Experimentally, Pr2Mn3Cu9As7 (P-6) has a volume of 16.13 Å³/atom (173 K, diffraction). r2SCAN gives Pr2Mn3Cu9As7 in P-6, no. 174 a V/N of 16.1 Å^3/atom.